First-principles data

1. Al1 Ga1 O3 in R3c, rhombohedral: r2SCAN computed smallest direct gap 4.834 eV [expt.: Al1 Ga1 O3 (alloy, R-3c): band gap = 6.45 eV (film, XPS energy-loss onset)]
2. PdCuAl2 in P4/mmm: RPA@r²SCAN energy of formation -0.56 eV per atom
3. Cd4 S1 Se1 Te2 in P3m1, trigonal: MACE-MPA-0 (machine-learned potential) shear modulus (Hill average) 13.00 GPa, Young's modulus (Hill average) 35.02 GPa, elastic constant C11 56.33 GPa, elastic constant C12 31.50 GPa, elastic constant C13 24.94 GPa, elastic constant C33 67.02 GPa
4. BaMg2O3 in Immm: r2SCAN volume 13.2 Å³ per atom
5. CaHfPt2 in P4/mmm: PET-OMat-S (machine-learned potential) energy of formation -1.04 eV per atom
6. P2 Rh1 Sc6 in P-62m, hexagonal: HSE06 energy of formation -1.00 eV per atom
7. Ag8 Co1 Cu1 in Cmmm, orthorhombic, using the CoCuPt8 cell parameters: EAM (force field) lowest optical phonon at the zone centre (negative if imaginary) 92.60 cm⁻¹
8. V2WSi6 in C222: rev-vdW-DF2 density of states within about 0.2 eV of the Fermi level 0.446 states/eV per atom
9. Br4 K1 Rb2 Tl1 in P2/m, monoclinic: r2SCAN lowest optical phonon at the zone centre (negative if imaginary) 29.17 cm⁻¹
10. 2H-MoTe2, -1% uniaxial strain parallel to [11-20]: HSE06 computed band gap 1.21 eV [expt.: unstrained MoTe2 (2H, P63/mmc): band gap = 1.0 eV]
11. Ge2 Pd2 Y1 in I4/mmm, tetragonal, under uniaxial strain of +1% in the [100] direction, other dimensions fixed: r2SCAN density of states within about 0.2 eV of the Fermi level 0.474 states/eV per atom, energy relative to the unstrained cell 0.926 meV/atom, uniaxial stress, positive in tension 1.745 GPa
12. Al2 As2 B1 P1 in P3m1, trigonal: revM11 computed smallest direct gap 5.503 eV
13. As1 H1 Sr1 in P21/m, monoclinic: PET-OMAD-S (machine-learned potential) lowest optical phonon at the zone centre (negative if imaginary) 57.36 cm⁻¹
14. Hf2 N2 S1 in P-3m1, trigonal, at 6 GPa: HSE06 computed band gap 1.82 eV
15. Ag1 Au4 In3 Sr4 in P1, triclinic: LDA (remark: doubtful: it includes the strain energy of another functional's geometry) energy of formation -0.62 eV per atom
16. Ag2 Ru1 Sc3 in P4/mmm, tetragonal, under uniaxial strain of +2% in the [001] direction, other dimensions fixed: HSE06 (remark: without LO-TO splitting) top optical phonon 297 cm⁻¹